| crystal | symmetry | case | measured | functional | remark | result |
|---|---|---|---|---|---|---|
| cesium lutetium tin oxide (CsLuSn2O6) | Amm2 | at 1.5 GPa | - | r²SCAN | - | hole mass (harmonic mean over directions) 1.878 m_e |
| Pb3ZrTi2O9 | Cmmm | - | - | PBEsol | doubtful | hole mass (harmonic mean over directions) 0.464 m_e |
| tetragonal tungsten trioxide | P4/ncc | +1.5% uniaxial strain along [110] | - | PBEsol | doubtful | hole mass (harmonic mean over directions) 2.071 m_e |
| indium gallium selenide (InGaSe2) | P-6m2 | -1.6% biaxial strain in the (0001) plane | - | GLLB-SC | - | hole mass (harmonic mean over directions) 0.361 m_e |
| TaNb2VO10 | Pm | - | - | r²SCAN | - | hole mass (harmonic mean over directions) 2.180 m_e |
| delafossite InCuO2 | R-3m | at 1.5 GPa | - | PBEsol | doubtful | hole mass (harmonic mean over directions) 3.057 m_e |
| sodium silver iodide (NaAg3I4) | P-43m | - | - | GFN1-xTB (tight binding) | - | hole mass (harmonic mean over directions) 0.729 m_e; shear modulus (Hill average) 6.88 GPa; Young's modulus (Hill average) 19.34 GPa; elastic constant C11 40.09 GPa; elastic constant C12 30.92 GPa |
| CuBiBr2I2 | P2/m | - | - | PBE+D3(BJ) | doubtful | hole mass (harmonic mean over directions) 1.077 m_e |
| MgZn3Sn2Si2N8 | C2 | +2.4% uniaxial strain along [100], other dimensions held | - | PBE | - | hole mass (harmonic mean over directions) 1.234 m_e; energy relative to the unstrained cell 5.685 meV/atom; uniaxial stress, positive in tension 6.264 GPa |
| hafnium zirconium titanium oxide (HfZrTi2O8) | C2/m | - | - | r²SCAN | doubtful | hole mass (harmonic mean over directions) 0.909 m_e |
| β-silicon nitride | - | - | - | PBE+D3 | - | hole mass (harmonic mean over directions) 0.989 m_e |
| magnesium zinc oxide (Mg2Zn3O5) | R3m | - | - | PBEsol | - | hole mass (harmonic mean over directions) 0.722 m_e |
| AlNbO4 | Imm2 | +1% biaxial strain in the (001) plane | - | GLLB-SC | doubtful | hole mass (harmonic mean over directions) 2.088 m_e |
| SnSiO4 | Ima2 | - | - | PBE | doubtful | hole mass (harmonic mean over directions) 1.792 m_e |
| cubic cesium lead bromide | Pm-3m | - | CsPbBr3 (Pnma): hole mass 0.26 m_e (angle-resolved photoelectron spectroscopy) | GLLB-SC | - | hole mass (harmonic mean over directions) 0.194 m_e |
| yttrium lutetium oxide (YLuO3) | P3m1 | - | - | LAK | - | hole mass (harmonic mean over directions) 0.958 m_e |